Computed values

Calculations on MnFe (Pm-3m) with DFT-LDA yield a cell volume per atom of 10.3 A^3/atom.
With PET-MAD-S 1.6 (machine-learned potential), we obtain for MgZn<sub>3</sub>Te<sub>4</sub> (I-42m) (ε_[110] = -0.8%, uniaxial) a cell volume per atom of 29.6 A^3/atom.
With PET-MAD-S 1.6 (machine-learned potential), we obtain for monoclinic TiO (C2/m) a cell volume per atom of 10.6 A^3/atom. Experiment gives it a volume of 10.80 Å³/atom (diffraction).
With PBE+D4, we obtain for Na3As-type Rb3As (P63/mmc) a cell volume per atom of 44.9 A^3/atom.
Calculations on Sr<sub>2</sub>ScS<sub>3</sub>F (I4mm) (under an applied pressure of 4.5 GPa) with SevenNet-0 (machine-learned potential) yield a cell volume per atom of 23.0 A^3/atom.
With PET-MAD-S 1.6 (machine-learned potential), we obtain for Cu<sub>2</sub>PF (R-3m) (under an applied pressure of 6 GPa) (remark: doubtful: it relaxed to a cell whose proportions differ from the given one's by over 8%) a cell volume per atom of 11.8 A^3/atom.
Calculations on Ru<sub>5</sub>Pt<sub>3</sub> (P-6m2) with MACE-MPA-0 (machine-learned potential) yield a cell volume per atom of 14.6 A^3/atom.
With DFT-LDA, we obtain for InTe (P6<sub>3</sub>/mmc) a cell volume per atom of 35.6 A^3/atom. In experiments on InTe (Fm-3m), the volume is 29.22 Å³/atom (diffraction).